Calculated properties

Q: What does PET-OMat-S (machine-learned potential) give for Co2PtPdSi2 (space group P-4m2) (remark: without LO-TO splitting)?
A: The highest Γ-point phonon frequency is 393 cm⁻¹.

Task: estimate the SevenNet-0 (machine-learned potential) result for BaAgPTe4 (space group I-4) (remark: doubtful: it relaxed to a cell whose proportions differ from the given one's by over 8%; without LO-TO splitting).
Answer: highest Γ-point phonon frequency 286 cm⁻¹

Q: What does PET-MAD-S 1.6+D3(BJ) (machine-learned potential) give for In2H2FBr3 (space group P3m1) (remark: without LO-TO splitting)?
A: The highest Γ-point phonon frequency is 934 cm⁻¹.

Q: What does MACE-MPA-0 (machine-learned potential) give for Cu5S4Te (space group I-4) (remark: without LO-TO splitting)?
A: The highest Γ-point phonon frequency is 299 cm⁻¹.

Q: What does optB88-vdW give for CS2 (space group P42/mnm) (remark: without LO-TO splitting)?
A: The highest Γ-point phonon frequency is 1480 cm⁻¹.
In the lab, CS2 (Cmce) shows a highest zone-centre phonon of 1530 cm⁻¹ (ATR infrared).

Task: estimate the GGA-PBEsol result for Pb2BiNbO6 (space group C2/m) (remark: without LO-TO splitting).
Answer: highest Γ-point phonon frequency 719 cm⁻¹

Task: estimate the GGA-PBEsol result for U2RhC2 (space group I4/mmm) (remark: without LO-TO splitting).
Answer: highest Γ-point phonon frequency 616 cm⁻¹

Task: estimate the GGA-PBEsol result for LiTaIrAl (space group F-43m) (remark: without LO-TO splitting).
Answer: highest Γ-point phonon frequency 457 cm⁻¹

Q: What does GGA-PBEsol give for Rb2Sn3Te5 (space group C2/m) (remark: without LO-TO splitting)?
A: The highest Γ-point phonon frequency is 158 cm⁻¹.

Task: estimate the SevenNet-0 (machine-learned potential) result for Zr6CrAs2 (space group P-62m) (remark: without LO-TO splitting).
Answer: highest Γ-point phonon frequency 186 cm⁻¹

Task: estimate the HSE12s result for a 2D sheet of MgCl2 (ε_biax = -0.5% in plane) (remark: without LO-TO splitting).
Answer: highest Γ-point phonon frequency 407 cm⁻¹

Q: What does SevenNet-l3i5 (machine-learned potential) give for Co2RhNi2Al5 (space group P4mm) (remark: without LO-TO splitting)?
A: The highest Γ-point phonon frequency is 351 cm⁻¹.